| Compound | Space group | lab value | Functional | Result |
|---|---|---|---|---|
| Bi2HgSe2Cl4 | C2/m | - | hybrid DFT (HSE06) | theoretical least direct gap 2.34 eV |
| Th2PON | #38 | - | hybrid DFT (HSE06) | theoretical least direct gap 1.55 eV; density 8.71 g/cm³; energy above competing phases 64 meV/atom |
| InB5O8(OH)2 | #5 | - | hybrid DFT (HSE06) | theoretical least direct gap 6.75 eV; theoretical band gap with spin-orbit coupling 6.65 eV |
| Zn3SbBr3 | #25 | - | hybrid DFT (HSE06) | theoretical least direct gap 1.49 eV |
| KLiHfTe3 | #63 | - | DFT (r2SCAN) | theoretical least direct gap 0.70 eV |
| TiS3 | #11 | band gap 0.9 eV (77 K, photocurrent spectroscopy) | hybrid DFT (HSE06) | theoretical least direct gap 1.10 eV |
| BiAsO4 | #88 | density 7.64 g/cm³ (tetrarooseveltite, scheelite type, from X-ray cell) | hybrid DFT (HSE06) | theoretical least direct gap 4.59 eV; theoretical band gap with spin-orbit coupling 3.87 eV; density 7.63 g/cm³; energy above competing phases 17 meV/atom |
| KNa(IO3)2 | #146 | - | r2SCANh | theoretical least direct gap 4.20 eV; density 4.04 g/cm³ |
| RbMo2SbO8 | P2/c | - | DFT (r2SCAN) | theoretical least direct gap 3.19 eV |
| BaI4 | P21 | - | hybrid DFT (HSE06) | theoretical least direct gap 2.34 eV |
| 2H-WSe2 | P63/mmc | smallest direct gap 1.62 eV (spectroscopic ellipsometry) | hybrid DFT (HSE06) | theoretical least direct gap 1.94 eV |
| Mn2SnS4 | Cmmm | - | hybrid DFT (HSE06) | theoretical least direct gap 1.95 eV |
| K2MgF4 | #139 | - | hybrid DFT (HSE06) | theoretical least direct gap 8.88 eV |
| PtS | #131 | band gap 0.64 eV (tetragonal, B17, polycrystal, thermal gap, p-type) | hybrid DFT (HSE06) | theoretical least direct gap 1.78 eV |
| double perovskite Cs2NaSbCl6 | Fm-3m | - | hybrid DFT (HSE06) | theoretical least direct gap 4.06 eV; density 3.21 g/cm³; energy above competing phases 4 meV/atom |
| AuPO4 | #72 | - | hybrid DFT (HSE06) | theoretical least direct gap 2.80 eV |
| ZrTiO4 | Pc | ZrTiO4 (alloy, Pbcn): band gap 3.65 eV (diffuse reflectance at room temperature) | hybrid DFT (HSE06) | theoretical least direct gap 4.65 eV |
| RbNaZn3O4 | Cm | - | hybrid DFT (HSE06) | theoretical least direct gap 2.93 eV |
| BiMgO(BO3) | #62 | - | hybrid DFT (HSE06) | theoretical least direct gap 4.80 eV; theoretical band gap with spin-orbit coupling 4.10 eV; density 6.41 g/cm³; energy above competing phases 46 meV/atom |
| Cs2Na4WO6 | P-3m1 | - | hybrid DFT (HSE06) | theoretical least direct gap 4.13 eV |
| Ba2SrUO6 | R-3 | - | DFT (PBEsol) | theoretical least direct gap 2.34 eV |
| BaAuTeF | #129 | - | hybrid DFT (HSE06) | theoretical least direct gap 1.46 eV |
| NaInSe2 | #43 | - | r2SCAN+rVV10 | theoretical least direct gap 1.76 eV |
| RbIBr2 | #11 | - | hybrid DFT (HSE06) | theoretical least direct gap 2.79 eV |
| PdSBrCl | #2 | - | hybrid DFT (HSE06) | theoretical least direct gap 2.49 eV |
| Na3AsS3 | #198 | - | DFT (r2SCAN) | theoretical least direct gap 2.96 eV |
| RbVB2O6 | #9 | - | hybrid DFT (HSE06) | theoretical least direct gap 4.08 eV |
| Zn2Ga2Te5 | #44 | - | hybrid DFT (HSE06) | theoretical least direct gap 0.98 eV |
| CsInSiF6 | #156 | - | hybrid DFT (HSE06) | theoretical least direct gap 5.81 eV |
| KVMoO6 | Cm | - | hybrid DFT (HSE06) | theoretical least direct gap 4.31 eV |
| CaHfMoH6 | #216 | - | hybrid DFT (HSE06) | theoretical least direct gap 1.94 eV |
| Tl5S2I | #127 | - | hybrid DFT (HSE06) | theoretical least direct gap 0.96 eV |